Formula & Symmetry & System & Method & Remark & Result & lab value \\
\hline
Ag$_{2}$InAu & P4/mmm, no. 123 & - & MS2 & - & energy of formation -0.04 eV/atom & - \\
Sn$_{2}$ZnTi$_{6}$ & P$\bar{6}$2m, no. 189 & - & DFT (PBEsol) & - & lowest optical phonon at the zone centre (negative if imaginary) 103.5 cm⁻¹; resistivity from phonons at 300 K (in the basal plane) 203.1 μΩ cm; resistivity from phonons at 300 K (along c) 31.32 μΩ cm; electron-phonon coupling constant λ 0.387; electrons' mean free path at 300 K 2.389 nm & - \\
Ir$_{2}$Zr & Cmmm, no. 65 & - & DFT-LDA & - & volume 15.7 Å³/atom & Ir2Zr (Fd-3m): volume = 16.61 Å³/atom (diffraction) \\
Zn$_{3}$Mg$_{3}$S$_{2}$TeSe$_{3}$ & Cm, no. 8 & - & DFT (PBEsol) & doubtful & static permittivity 8.9 & - \\
HgRb$_{2}$F$_{6}$ & Fm$\bar{3}$m, no. 225 & - & HSE06 hybrid DFT & doubtful: a missing or small moment may come from starting with too little spin, or none & density of states within about 0.2 eV of the Fermi level 0.950 states/eV per atom & - \\
TaTi$_{2}$Ge & Fm$\bar{3}$m, no. 225 & - & HSE12 & - & density of states within about 0.2 eV of the Fermi level 0.547 states/eV per atom; mean Fermi velocity 4.600 10⁵ m/s & - \\
Zn$_{2}$TiSb & P4/mmm, no. 123 & - & PET-OMAD-S (machine-learned potential) & - & elastic constant C44 46.16 GPa; Poisson's ratio (Hill average) 0.303; longitudinal speed of sound in a polycrystal 4.591 km/s; transverse speed of sound in a polycrystal 2.442 km/s; elastic Debye temperature 317.8 K & - \\
Ir$_{5}$Ta & Cmmm, no. 65 & +1.5% equibiaxial strain in (001) & HSE06 hybrid DFT & - & volume 14.7 Å³/atom & - \\
ordered ZrTe$_{0.25}$Se$_{0.75}$ & I4mm, no. 107 & - & r²SCAN+D3(BJ) & - & calculated band gap 0.00 eV & - \\
Al$_{4}$FeMn$_{3}$ & P4/mmm, no. 123 & +3% biaxial strain in (110), no Poisson relaxation & HSE03 & doubtful: it relaxed to a cell whose proportions differ from the given one's by over 8% & net moment 1.69 μB/atom & - \\
Fe$_{2}$Sr$_{2}$OS$_{2}$Cl$_{2}$ & I4/mmm, no. 139 & -2% [001] uniaxial strain & r²SCAN+rVV10 & - & density of states within about 0.2 eV of the Fermi level 0.350 states/eV per atom; spin polarisation near the Fermi level -96.88 %; largest spin moment on one atom 3.571 μB & - \\
Ba2YTaO6 & C2/m & on the lattice of Ba2LaTaO6 & HSE06 hybrid DFT & - & calculated smallest direct gap 4.827 eV & unstrained Ba2YTaO6 (Fm-3m): band gap = 4.6 eV (powder, diffuse reflectance) \\